First-principles data

Calculations on Ag2CeN2 in P-3m1 with DFT-PBEsol yield a volume per atom of 14.6 Å³ per atom.

Calculations on Ag2Al6CoRu in P3m1 ((10-10)-plane biaxial strain: -2.4%) with SevenNet-l3i5 (machine-learned potential) yield a strain energy of 12.59 meV per atom and an average in-plane stress (tensile positive) of -5.309 GPa.

With DFT-PBEsol, we obtain for potassium hexabromostannate(IV) (K2SnBr6) in Fm-3m (constrained to the K2SnCl6 lattice) (remark: doubtful) a hole effective mass mh* harmonically averaged over directions of 0.776 mₑ.

With DFT-PBEsol, we obtain for Ga5PSb4 in I-4 (P = 3 GPa) a c33 of 104.5 GPa, a c44 of 46.31 GPa, a Poisson's ratio from the Hill-averaged bulk and shear moduli of 0.282, a polycrystalline longitudinal elastic wave velocity vl of 4.578 km s⁻¹, an aggregate shear-wave velocity VS of 2.521 km s⁻¹ and a Debye temperature derived from elastic moduli of 284.7 K.

Calculations on Hf2S3 in C2/m with optPBE-vdW yield a mean density of states in a window of roughly ±0.2 eV centred on EF of 0.427 states/eV per atom.

With HSE06+D3(BJ), we obtain for C16H30Si2 in P-1 (at 0.5 GPa) a lowest zone-center optical phonon frequency (negative if imaginary) of 51.24 cm-1.

With hybrid DFT (HSE06), we obtain for NaLiRaSnSe4 in I-4 (-0.8% biaxial strain in the (001) plane) a computed smallest valence-to-conduction band gap at the same k-point of 3.027 eV, a median photon energy hν for optical transitions of 6.460 eV, a strain energy of 0.765 meV per atom and an average in-plane stress (tensile positive) of -0.505 GPa.

In the lab, unstrained C10H6Te2 (P-1) shows a volume of 13.11 Å³/atom (298 K, diffraction). Calculations on C10H6Te2 in P-1 ((001)-plane biaxial strain: -1.2%) with rVV10 yield a volume per atom of 12.4 Å³ per atom.

Calculations on Ge2HfNi2Si2Zr3 in Cm with DFT (r2SCAN) (remark: doubtful: the average over energy may be far from the value at the Fermi level itself, and can even change the other way) yield a mean density of states in a window of roughly ±0.2 eV centred on EF of 0.543 states/eV per atom.

With DFT (r2SCAN), we obtain for Sn4Ge2S3Te3 in P2/m a volume per atom of 27.3 Å³ per atom.

In the lab, LiTaO3 (R3c) shows a volume of 10.56 Å³/atom (diffraction). Calculations on lithium metatantalate (LiTaO3) in Pm-3m with B3LYP yield a volume per atom of 12.3 Å³ per atom.

With DFT (r2SCAN), we obtain for Ni3Cu2Al in C2/m a ΔEf of -0.22 eV/atom.

With DFT-PBEsol, we obtain for AsPdSr in P-6m2 a ΔEf of -0.96 eV/atom.

With DFT (r2SCAN), we obtain for nickel monogermanide (NiGe) in I4/mmm a mean density of states in a window of roughly ±0.2 eV centred on EF of 0.430 states/eV per atom, an average band velocity magnitude at EF of 6.164 10⁵ m/s and a relative energy E_rel (reference: P213 structure) of -42.54 meV per atom.

With AM05, we obtain for Ag2YZn in C2/c (remark: doubtful: it includes the strain energy of another functional's geometry) a ΔEf of -0.27 eV/atom.

With hybrid DFT (HSE06), we obtain for WCo in Pmma a computed VBM–CBM gap of 0.00 eV.

With DFT (r2SCAN), we obtain for B3NP2 in P3m1 a me* of 0.38 mₑ.

With hybrid DFT (HSE06), we obtain for Cu2Ni6Pb11Sn in Pm a mean density of states in a window of roughly ±0.4 eV centred on EF of 0.401 states/eV per atom.

Calculations on Te3MoO12 in Pmmm (on the lattice of W3MoO12) with DFT (r2SCAN) yield an average nearest-neighbour interatomic distance of 1.900 angstrom and a ⟨dNN⟩ (Te site, 6-fold coordination) of 1.902 angstrom.

With DFT-PBEsol, we obtain for CSi6Ta10 in P-31m a volume per atom of 14.9 Å³ per atom.

With AM05, we obtain for BaO2Sr in P-6m2 (-2% strain applied along the [11-20] axis) a volume per atom of 18.4 Å³ per atom.

Calculations on Al2Cu4Ni in I4mm with DFT-PBEsol yield a volume per atom of 12.2 Å³ per atom.

Calculations on GeHfTa in P4/nmm with vdW-DF2 (remark: doubtful: it includes the strain energy of another functional's geometry) yield a ΔEf of -0.27 eV/atom.

Calculations on Mn3CP in Cmcm with DFT (r2SCAN) yield a ρ of 6.419 g/cm^3, an average nearest-neighbour interatomic distance of 2.048 angstrom, a length of lattice vector a of 3.018 angstrom, a unit cell dimension b of 9.831 angstrom, a unit-cell parameter c of 7.247 angstrom and a ⟨dNN⟩ (Mn site, 2-fold coordination) of 2.006 angstrom.